DFT results

- NbSi in Cmcm, #63: r²SCAN width of the hyperbolic energy window 0.00 eV, chroma 5, lightness in CIE L*a*b* colour space 77, colour coordinate a* -1, b* (yellowness/blueness) 5, plasma energy (minimum over polarisation directions) 4.69 eV
- Sr4Cd2N in I41/amd: r²SCAN current spin polarization (I_maj − I_min)/(I_maj + I_min) 0.00 %, minimum plasma frequency over all directions 1.22 eV, plasma frequency maximized over polarization directions 1.53 eV, resistivity–MFP product 70.4 10⁻¹⁶ Ω m², ρλ figure of merit along the optimum axis 66.8 10⁻¹⁶ Ω m², ρλ figure of merit along the least favorable axis 78.9 10⁻¹⁶ Ω m²
- Na2S3Si in Cmc21, #36: HSE calculated minimum direct band gap 4.30 eV
- Ba3Ir2O9 in R-3c, #167: Boltzmann equation in r2SCAN (remark: without scattering by spins) lattice thermal conductivity anisotropy ratio κ_max/κ_min at 300 K (BTE, r2SCAN) 1.05, lowest directional κL at 300 K (r2SCAN, phonon BTE) 1.96 W m⁻¹ K⁻¹, mean κ_lat at T = 300 K obtained by solving the phonon Boltzmann equation with r2SCAN force constants 2.02 W m⁻¹ K⁻¹, mean phonon thermal conductivity κph at 300 K and 50 nm grain size calculated with the r2SCAN functional 1.5 W m⁻¹ K⁻¹
- NaRbTe in P4/nmm, #129: r2SCAN's bands fitted to HSE06's (with spin-orbit coupling) E_CBM − E_VBM of the bands used (HSE06+SOC) 2.76 eV
- ordered Ga0.75Al0.25P in P-43m, #215: r²SCAN magnetic moment 0.0 μB per atom
- Cu3Pd4 (20-3) surface in C2/m, #12: r²SCAN vacuum work function 5.0 eV
- AgGaPd2 in P4/mmm, #123: r²SCAN 300 K resistivity of 8-nm-wide square nanowires calculated with the r²SCAN functional 16.8 uOhm cm
- Ca5MnO6 in C2/m, #12: r2SCAN+U (remark: without scattering by spins) a-axis lattice thermal conductivity κ_lat at 300 K (r2SCAN+U, phonon BTE) 4.78 W m⁻¹ K⁻¹, r2SCAN+U phonon thermal conductivity in the b direction at 300 K from the Boltzmann transport equation 6.93 W m⁻¹ K⁻¹, r²SCAN+U Boltzmann transport lattice thermal conductivity κ_lat along [001] at 300 K 5.19 W m⁻¹ K⁻¹, r2SCAN+U Boltzmann-transport lattice thermal conductivity κl along the highest-κ direction at 300 K 6.93 W m⁻¹ K⁻¹, κl,avg (300 K, isotopically pure, BTE, r²SCAN+U) 5.69 W m⁻¹ K⁻¹
- FeNiAs4 in P2/m, gap: HSE06: r2SCAN, with independent particles film thickness required to reach an optical density of 3 at 193 nm 46 nm, film refractive index at 193 nm 1.21, film extinction coefficient at 193 nm 2.39
- CaPd8 in I4/mmm, #139: r²SCAN electrical resistivity of a square nanowire 8 nm wide at 300 K (r2SCAN, with any SOC correction) 27.9 uOhm cm, Drude relaxation time at 300 K 14.2 fs, r2SCAN Ziman electron-phonon resistivity at 77 K, SOC-corrected where applicable 2.88 uOhm cm, ħω_p (r²SCAN) 4.70 eV, phonon-limited TCR at 300 K (r2SCAN, including any SOC correction) 0.351 % per K, resistivity anisotropy ρ_max/ρ_min (r2SCAN, with any spin-orbit correction) 1.12
- normal spinel cobalt gallate, temperature: 300: GGA-PBEsol τ_4ph⁻¹/τ_tot⁻¹ of heat-carrying modes (300 K, BTE, PBEsol) 4.0 %, MFP above which phonons contribute half of κL at 300 K from the Boltzmann transport equation with PBEsol 152.6 nm
- Y5TeSe4 in C2/m, wavelength: 633, thickness: 10: r2SCAN+rVV10, from the optical spectrum ħω_p (Drude) 4.46 eV
- cuprous aluminum tetrachloride (101) surface in P-42c, #112: r2SCAN+rVV10 surface energy γ 0.2 J/m²
- Sr2ScF7 in P21/c: HSE06, on the structure from r2SCAN, of the electrons alone, at long wavelengths optical birefringence from the HSE06 hybrid functional 0.007, refractive index from the HSE06 hybrid functional 1.507
- CuRhZr2 in P21/m, #11: r2SCAN, for the best-conducting or the mean polarisation (remark: above a zero of ε1 at 1.58 eV that is too damped to count) lowest plasmon energy for the electric field along the most conductive direction or averaged over directions 14.48 eV
- Ca2AgO3 in C2/m: r2SCAN with the gap of HSE06, with independent particles film extinction coefficient at 193 nm 0.38, film refractive index at 193 nm 1.93
- gamma-sodium ferrite: r2SCAN+U heat of formation -1.8 eV/atom; vs expt.: Na2Fe2O4 (phase not stated): formation enthalpy = -1330.5 kJ/mol (298 K)
- Mg6S5Se in C2/m, #12: r²SCAN lattice thermal conductivity along the a axis at 300 K from the Boltzmann transport equation with r2SCAN 6.44 W m⁻¹ K⁻¹, lattice thermal conductivity along the b axis at 300 K (BTE, r2SCAN) 6.08 W m⁻¹ K⁻¹, lattice thermal conductivity along the c axis at 300 K (BTE, r2SCAN) 6.49 W m⁻¹ K⁻¹, κ-weighted median phonon MFP (r2SCAN, BTE, 300 K) 41.4 nm, isotopically pure average lattice thermal conductivity at 300 K (r2SCAN, BTE) 6.39 W m⁻¹ K⁻¹, Γ_4ph/Γ_total of heat-carrying phonons at 300 K (r2SCAN, BTE) 10.5 %
- Ni4ScZn8 in I4/mmm, #139: r²SCAN G 57 GPa, modulus of elasticity in tension 150 GPa
- Rb2ThMo3O12 in C2/c: r2SCANh heat of formation -2.5 eV/atom
- Hf3N4Sc in Cmmm, #65: r²SCAN ρ 11.50 g/cc, formation energy with respect to competing phases 8 meV atom⁻¹, cohesive energy Ec 7.33 eV/atom, density of states at the Fermi level 0.27 per eV per atom
- Cu2GaBS4 in I-4: DD-r2SCANH with spin-orbit coupling DD-r2SCANH minimum direct gap minus fundamental gap 0.00 eV
- ordered GeSe0.5S0.5 in P21/m, #11: HSE06 with spin-orbit coupling calculated bandgap 1.1 eV; vs expt.: GeSe0.5S0.5 (alloy, Pnma): band gap = 1.28 eV (optical absorption)